Calculated properties

Zn2HgCdS4 (Cm, monoclinic), uniaxial strain ε = -1.5% along [010]; r2SCAN (remark: without LO-TO splitting); highest-frequency Γ mode without LO–TO splitting 319 1/cm
La2Ge2S3OCl2 (Pm, monoclinic); PBEsol (remark: without LO-TO splitting); highest-frequency Γ mode without LO–TO splitting 429 1/cm
GaKPH (P3m1, trigonal); PET-MAD-S 1.6 (machine-learned potential) (remark: without LO-TO splitting); highest-frequency Γ mode without LO–TO splitting 1596 1/cm
GeSi9C2 (Pmm2); PET-MAD-S 1.6 (machine-learned potential) (remark: without LO-TO splitting); highest-frequency Γ mode without LO–TO splitting 656 1/cm
Sr3Ba3As2PBr3 (Cm, monoclinic), (010)-plane biaxial strain: +1.2%; r2SCAN (remark: without LO-TO splitting); highest-frequency Γ mode without LO–TO splitting 217 1/cm
Al2Ni4ZrSc (P-6m2, hexagonal); HSE06 (remark: without LO-TO splitting); highest-frequency Γ mode without LO–TO splitting 353 1/cm
1T-GeTe2 (P-3m1, trigonal); BEEF-vdW (remark: without LO-TO splitting); highest-frequency Γ mode without LO–TO splitting 145 1/cm
8H-ZnS, (10-10)-plane biaxial strain: -2.4%; Stillinger-Weber (force field) (remark: without LO-TO splitting); highest-frequency Γ mode without LO–TO splitting 481 1/cm [measured: unstrained ZnS (F-43m): highest zone-centre phonon 278 cm⁻¹ (at 16 K, by Raman scattering)]
AgNi7 (P4/mmm); SevenNet-l3i5 (machine-learned potential) (remark: without LO-TO splitting); highest-frequency Γ mode without LO–TO splitting 283 1/cm
In6ZrAl (P4/mmm, tetragonal); PBEsol (remark: without LO-TO splitting); highest-frequency Γ mode without LO–TO splitting 167 1/cm
YLi2O6I (R-3, rhombohedral), at 4 GPa; PBEsol (remark: without LO-TO splitting); highest-frequency Γ mode without LO–TO splitting 761 1/cm
TlCs2Cl3 (Immm, orthorhombic); MACE-MPA-0 (machine-learned potential) (remark: without LO-TO splitting); highest-frequency Γ mode without LO–TO splitting 119 1/cm
IrAgK2Cl6 (P-3m1, trigonal); PBEsol (remark: without LO-TO splitting); highest-frequency Γ mode without LO–TO splitting 323 1/cm
AlTiO3 (R-3, rhombohedral); MACE-MPA-0 (machine-learned potential) (remark: without LO-TO splitting); highest-frequency Γ mode without LO–TO splitting 693 1/cm
GaAuSr4 (P4/mmm, tetragonal); PBEsol (remark: without LO-TO splitting); highest-frequency Γ mode without LO–TO splitting 122 1/cm
ScLaNa2SeS3 (Pm, monoclinic); PBEsol (remark: without LO-TO splitting); highest-frequency Γ mode without LO–TO splitting 274 1/cm